Simulation summary

When BaSiN2 (Cmce) is calculated with G0W0@r²SCAN (with r²SCAN's spin-orbit coupling added), the computed G₀W₀+SOC gap difference E_g(direct) − E_g(fundamental) is 0.14 eV.

When ordered NaI₀.₂Cl₀.₈ (#166) is calculated with r²SCAN, the E_f is -1.95 eV/atom.

When the (103) facet of Zr₂Si (#140) is calculated with PBEsol, the vacuum work function is 3.68 eV.

When the (022̄1) facet of CdBiAs (#156) is calculated with r²SCAN+rVV10, the surface energy σ is 0.57 J/m^2.

We ran r²SCAN on Li₃TaO₄ (#13) and found that its density ρ is 5.92 g/cm^3, its E_compound − E_competing phases is -23 meV/atom and its cohesive energy per atom is 5.71 eV/atom.

When Ac₆IrO₁₂ (#148) is calculated with r²SCAN+rVV10, the E_f is -3.11 eV/atom.

When CsBiHgTe₃ (#63) is calculated with r²SCAN+rVV10, the magnetic moment is 0.00 μB/atom.

We ran r²SCAN on Gd₂Os₃B₅ (#5) (remark: the magnetic order is undecided) and found that its magnetic moment is 0.00 μB/atom.

We ran r²SCAN on the (20-21) surface of GdMgPd (P-62m) and found that its surface energy σ is 1.09 J/m^2.

We ran r²SCAN on Li₂ZnSnS₄ (#82) and found that its computed band-gap energy is 2.68 eV. Measurements on Li2ZnSnS4 (Pc) find a band gap of 2.87 eV (powder, diffuse reflectance).

We ran r²SCAN on Sc₆AuZn₅ (#65) and found that its elastic shear modulus is 49 GPa and its elastic modulus is 124 GPa.

We ran DD-r²SCANH with spin-orbit coupling on Ag₂MgSiS₄ (#121) and found that its offset of the lowest direct gap above the band gap computed with DD-r²SCANH is 0.08 eV.

When Pt2InSn2 (P63/mmc) is calculated with r²SCAN, the magnetic moment is 0.00 μB/atom.

We ran r²SCAN on the (110) facet of NiPt₈ (#139) and found that its vacuum work function is 5.62 eV.

We ran r²SCAN on Fe5Ni7 (C2/m) and found that its elastic shear modulus is 67 GPa and its elastic modulus is 181 GPa.

We ran r²SCAN on Zr6PtGa (Pm-3) (remark: the magnetic order is undecided) and found that its maximum local moment m_max is 0.04 Bohr magnetons, its magnetization is 0.03 T, its absolute spin polarisation at the Fermi level is 3 % and its ferromagnetic stabilization energy relative to the lowest competing magnetic order is 0.0 meV per magnetic atom.

We ran r²SCAN on the (102̄) facet of RhSi (#14) and found that its vacuum work function is 4.80 eV.

When the (211) facet of CaYRuH₆ (#216) is calculated with r²SCAN, the surface energy σ is 0.99 J/m^2.

When SrZnO2 (Pnma) is calculated with derived from HSE06, and from the study of doping limits (r²SCAN, against HSE06's band edges), the doping-limit window width is 3.37 eV.

When CdZn4Te4S (Imm2) is calculated with r²SCAN, the elastic shear modulus is 24 GPa and the elastic modulus is 62 GPa.

We ran r²SCAN+rVV10 on rocksalt YAs and found that its volume per atom is 24.4 A^3/atom. When it is measured, the volume is 24.21 Å³/atom (diffraction).

We ran r²SCAN on CsCl-type YSb (#221) (non-spin-polarized) and found that its E_f is -0.94 eV/atom. In experiments on YSb (Fm-3m), the formation enthalpy is -249.3 kJ/mol (powder, high-temperature direct synthesis calorimetry).

We ran r²SCAN on the (301) facet of YMgSn₂ (#121) and found that its surface energy σ is 0.88 J/m^2.

When Sr₂₄HfGe₇O₄₀ (#44) is calculated with r²SCANh, the computed band-gap energy is 4.29 eV.

When Ba₂Si₅N₈ (#31) is calculated with r²SCAN, the E_f is -1.37 eV/atom.

We ran r²SCAN+rVV10 on the (311̄) facet of Ag₃BiSe₄ (#12) and found that its vacuum work function is 4.95 eV.

We ran r²SCAN on the (11-20) surface of Ba3MgIr2O9 (P63/mmc) and found that its surface energy σ is 0.92 J/m^2.

We ran the study of adsorption in HSE06 (starting from r²SCAN's structures) on the (0001) facet of BaTa₂V₂O₁₁ (#166) and found that its OH adsorption energy (HSE06) is 2.44 eV.

We ran r²SCAN on the (100) facet of cubic Laves phase ErAl₂ and found that its vacuum work function is 3.38 eV.

We ran r²SCAN, against HSE06's band edges on interstitial H in wurtzite ZnS (P63mc) and found that its depth of the donor charge transition level from the CBM is 1.30 eV, its trap depth of the deepest defect level, relative to the nearest band edge is 1.30 eV, its acceptor level above the VBM is 2.14 eV and its formation energy of H_i⁺ at the VBM is 0.38 eV.

When CsYSe2 (R-3m) is calculated with r²SCAN (remark: no self-trapped carrier was found), the self-trapping energy for holes is 0.00 eV.

We ran the study of adsorption in BEEF-vdW (on RPBE's structures) on the (0001) surface of Fe4RhGa2 (R-3m) (slab: large) and found that its Bayesian error estimate σ for the adsorption energy of oxygen (BEEF-vdW) is 0.19 eV.